DFT results

tetragonal Ga3BP4 (P-4m2), under biaxial strain of +1.5% in the (001) plane / MACE-MPA-0+D3(BJ) (machine-learned potential) (remark: without LO-TO splitting) / top optical phonon 508 cm⁻¹
AlAsO4 (F-43m) / PET-OMAD-S (machine-learned potential) (remark: without LO-TO splitting) / top optical phonon 1082 cm⁻¹
rhombohedral LaHBrI (R3m) / rVV10 (remark: without LO-TO splitting) / top optical phonon 931 cm⁻¹
WCuPtNi (I-4m2) / PBEsol (remark: without LO-TO splitting) / top optical phonon 232 cm⁻¹
hexagonal HfScN (P-6m2) / PET-OMAD-S (machine-learned potential) (remark: without LO-TO splitting) / top optical phonon 586 cm⁻¹
Ca3WO6 (C2/m), -3% uniaxial strain along [100] / PBEsol (remark: without LO-TO splitting) / top optical phonon 817 cm⁻¹ [observed: unstrained Ca3WO6 (P21/c): highest zone-centre phonon 810 cm⁻¹ (polycrystal, Raman)]
monoclinic In3Cd3P3Se2S (Cm), under 1.5 GPa / PBEsol (remark: without LO-TO splitting) / top optical phonon 350 cm⁻¹
orthorhombic Ga6AsSb5 (Pmm2) / PET-MAD-S 1.6 (machine-learned potential) (remark: without LO-TO splitting) / top optical phonon 246 cm⁻¹